Formula; Space group; System; Theory; Remark; Result; measured
HfSnS4; P3m1; +2% biaxial strain in the (0001) plane, other dimensions held; PBE; -; hole effective mass m_h* harmonically averaged over directions 0.846 m_0; -
AuBr; P42/ncm; +2.4% biaxial strain in the (001) plane, other dimensions held; PBE+D3; -; "hole effective mass m_h* harmonically averaged over directions 0.748 m_0; strain energy E_s 6.654 meV/atom; ⟨σ_∥⟩ (tension positive) 1.518 GPa"; -
MgHgSeTe; Pmm2, No. 25; -; LDA; -; hole effective mass m_h* harmonically averaged over directions 0.126 m_0; -
yttrium scandium indium nitride (Y2Sc3In2N7); R3m, No. 160; (0001) biaxial strain, ε = -0.5%; PBEsol; -; "hole effective mass m_h* harmonically averaged over directions 0.422 m_0; strain energy E_s 0.897 meV/atom; ⟨σ_∥⟩ (tension positive) -2.134 GPa"; -
AlB3N4; Imm2; -; PBE+D3; doubtful; hole effective mass m_h* harmonically averaged over directions 1.145 m_0; -
Ag2CO3; P21/m, No. 11; -2.4% [010] uniaxial strain, lateral dimensions fixed; WC; doubtful; hole effective mass m_h* harmonically averaged over directions 1.162 m_0; -
CdMg5Te6; C2; +2% uniaxial strain along [010]; r2SCAN; -; hole effective mass m_h* harmonically averaged over directions 0.472 m_0; -
W3MoO12; P4mm; at 12 GPa; LDA; doubtful: the gap is so narrow that the bands may be inverted; hole effective mass m_h* harmonically averaged over directions 1.546 m_0; -
Mo2SSe2Te; P21/m, No. 11; -; PBE+D3(BJ); -; hole effective mass m_h* harmonically averaged over directions 1.139 m_0; -
tantalum oxide (Ta2O5); Pmmn, No. 59; (100)-plane biaxial strain: -1.5%, cell clamped out of plane; PBE; -; "hole effective mass m_h* harmonically averaged over directions 2.133 m_0; strain energy E_s 9.379 meV/atom; ⟨σ_∥⟩ (tension positive) -7.290 GPa"; -
tin magnesium oxide (Sn5MgO6); P4mm, No. 99; (001) biaxial strain, ε = +0.8%; r²SCAN+D3(BJ); -; "hole effective mass m_h* harmonically averaged over directions 1.426 m_0; strain energy E_s 1.155 meV/atom; ⟨σ_∥⟩ (tension positive) 1.508 GPa"; -
SnHf2SiO8; Pmmm, No. 47; -; PBEsol; -; "hole effective mass m_h* harmonically averaged over directions 2.268 m_0; relative energy vs. Immm ordering 78.42 meV/atom"; -
ZrPtS4; P2/m; -; PBE+rVV10L; -; hole effective mass m_h* harmonically averaged over directions 0.520 m_0; -
Hf2ZrTiO8; I-42m; +2% uniaxial strain along [110]; r2SCAN; -; "hole effective mass m_h* harmonically averaged over directions 1.707 m_0; strain energy E_s -0.636 meV/atom; stress along the uniaxial loading direction (positive for tension) -0.262 GPa"; -
barium zirconium lead oxide (Ba2ZrPbO6); P4/mmm, No. 123; -; PBEsol; doubtful; hole effective mass m_h* harmonically averaged over directions 1.019 m_0; -
indium aluminum phosphide (In4AlP5); Imm2, No. 44; (100)-plane biaxial strain: -2.4%, cell clamped out of plane; PBE; -; "hole effective mass m_h* harmonically averaged over directions 0.195 m_0; strain energy E_s 15.20 meV/atom; ⟨σ_∥⟩ (tension positive) -4.095 GPa"; -
CuAu-ordered Ga2PAs; -; (001) biaxial strain, ε = -0.8%; PBE; -; "hole effective mass m_h* harmonically averaged over directions 0.128 m_0; strain energy E_s 1.084 meV/atom; ⟨σ_∥⟩ (tension positive) -0.991 GPa"; -
lead zirconium titanium oxide (Pb2ZrTiO6); P4/mmm, No. 123; -; PBE+U; -; hole effective mass m_h* harmonically averaged over directions 0.447 m_0; -
cadmium indium telluride (CdIn2Te4); I-4, No. 82; constrained to the CdGa2Te4 lattice; rSCAN; -; hole effective mass m_h* harmonically averaged over directions 0.182 m_0; -
barium magnesium phosphide (BaMg2P2); P-3m1, No. 164; (0001) biaxial strain, ε = +1.5%; PBEsol; -; "hole effective mass m_h* harmonically averaged over directions 0.351 m_0; strain energy E_s 3.779 meV/atom; ⟨σ_∥⟩ (tension positive) 1.645 GPa"; -
AgZn2InSe4; I-42m; -; PBEsol; -; hole effective mass m_h* harmonically averaged over directions 0.125 m_0; -
Li4Br3Cl; Pm-3m, No. 221; under +1.12% shear between [001] and [110]; r2SCAN; -; "hole effective mass m_h* harmonically averaged over directions 1.019 m_0; strain energy E_s 0.202 meV/atom; tangential stress 0.245 GPa"; -
lithium oxide (Li2O); Fm-3m, No. 225; -; PBE+D3(BJ); -; "hole effective mass m_h* harmonically averaged over directions 1.357 m_0; Voigt–Reuss–Hill shear modulus 78.71 GPa; modulus of elasticity (Hill average) 183.6 GPa; elastic tensor component C11 221.0 GPa; elastic tensor component C12 26.87 GPa"; Young's modulus = 140 GPa (ceramic), C11 = 202 GPa (300 K, inelastic neutron scattering), C12 = 21.5 GPa (300 K, inelastic neutron scattering)
indium aluminum oxide (InAlO3); P63/mmc, No. 194; under an applied pressure of 1.5 GPa; PBE; -; hole effective mass m_h* harmonically averaged over directions 1.462 m_0; -
GeSi11; Cm; -; GLLB-SC; -; hole effective mass m_h* harmonically averaged over directions 0.269 m_0; -
rhombohedral ScCuO2; -; under +0.75% shear between [11-20] and [1-100]; PBE+U; doubtful; hole effective mass m_h* harmonically averaged over directions 1.694 m_0; -
elpasolite Rb2KFeF6; -; -; MS2; doubtful; hole effective mass m_h* harmonically averaged over directions 3.285 m_0; -
MgZn5S4Te2; P3m1; -; GLLB-SC; -; hole effective mass m_h* harmonically averaged over directions 0.437 m_0; -
Y2ScGaN4; R3m; on the lattice of Y2ScInN4; PBEsol; -; hole effective mass m_h* harmonically averaged over directions 0.605 m_0; -
SnGe2SiO8; Immm, No. 71; +4.5% [001] uniaxial strain, lateral dimensions fixed; PBEsol; -; "hole effective mass m_h* harmonically averaged over directions 1.463 m_0; strain energy E_s 22.15 meV/atom; stress along the uniaxial loading direction (positive for tension) 15.49 GPa"; -
strontium lead zirconium oxide (SrPbZr2O6); I-42m, No. 121; (001) biaxial strain, ε = -3%; mBJ; doubtful; hole effective mass m_h* harmonically averaged over directions 1.082 m_0; -
Ba2LaSbO6; R-3, No. 148; (0001) biaxial strain, ε = -1%; r2SCAN; -; "hole effective mass m_h* harmonically averaged over directions 7.475 m_0; strain energy E_s 2.091 meV/atom; ⟨σ_∥⟩ (tension positive) -2.063 GPa"; -